AgAl3Ge2Y3 (space group P-62m); r2SCAN meta-GGA; heat of formation -0.69 eV per atom
AuClFrI2 (space group I4/mmm); DFT (PBEsol); heat of formation -0.95 eV per atom
HgZnS2 (space group Pna21); r2SCAN+SOC (remark: doubtful: it includes the strain energy of another functional's geometry); heat of formation -0.62 eV per atom
Ca2Bi2TeSe3Br2 (space group Cm); r2SCAN meta-GGA; heat of formation -1.33 eV per atom
CoPt (space group P4/nmm); MACE-MPA-0 (machine-learned potential); heat of formation -0.05 eV per atom; vs experiment: CoPt (P4/mmm): formation enthalpy -25 kJ/mol, or -0.13 eV/atom (thermochemical compilation)
C2GaGeMo4 (space group P-6m2); DFT (PBEsol); heat of formation -0.18 eV per atom
Ge5SiZr6 (space group C2); mBEEF (remark: doubtful: it includes the strain energy of another functional's geometry); heat of formation -0.87 eV per atom
SrTeO4 (strontium tellurate) (space group C2/c); N12; heat of formation -1.73 eV per atom
CoNiPdPt3Si6 (space group Pm); SOGGA; heat of formation -0.68 eV per atom
InGaSbAlAs4 (space group I-4); PBEsol+D3(BJ) (remark: doubtful: it includes the strain energy of another functional's geometry); heat of formation 0.03 eV per atom
TlInCdGeSe4 (space group I222); MACE-MPA-0 (machine-learned potential); heat of formation -0.41 eV per atom
Hg2SSe4Sn4Te (space group Cmmm); PET-MAD-S 1.6 (machine-learned potential); heat of formation -0.30 eV per atom
FeTi2Si2 (space group P4/mbm); BEEF-vdW (remark: doubtful: it includes the strain energy of another functional's geometry); heat of formation -0.66 eV per atom
Cs2Se (dicesium selenide) (space group Fdd2); r2SCAN meta-GGA; heat of formation -1.22 eV per atom
Ca2InMgO (space group P4/mmm); DFT-LDA; heat of formation -1.47 eV per atom
Ca2InPt2 (space group C2/c); PET-OMAD-S (machine-learned potential); heat of formation -0.85 eV per atom
AlCuPdZn (space group P4mm); rev-vdW-DF2 (remark: doubtful: it includes the strain energy of another functional's geometry); heat of formation -0.44 eV per atom
As6LaY5 (space group C2/m); WC (remark: doubtful: it includes the strain energy of another functional's geometry); heat of formation -1.62 eV per atom
Cl6GeLi2Pb (space group R3); vdW-DF3-opt2; heat of formation -1.49 eV per atom
MnFe3Zn2Al2 (space group Fmmm); r2SCAN meta-GGA; heat of formation -0.14 eV per atom
Sr4Nb3SbO14 (space group Cm); DFT (PBEsol); heat of formation -2.83 eV per atom
Mg3PdZn (space group C2/m); r2SCAN+SOC (remark: doubtful: it includes the strain energy of another functional's geometry); heat of formation -0.33 eV per atom
Co5Ni4Rh2Ru (space group Cm); HSE06 hybrid DFT (remark: doubtful: it includes the strain energy of another functional's geometry); heat of formation -0.08 eV per atom
Al2MgSe4 (space group I-42m); HSE06 hybrid DFT; heat of formation -1.13 eV per atom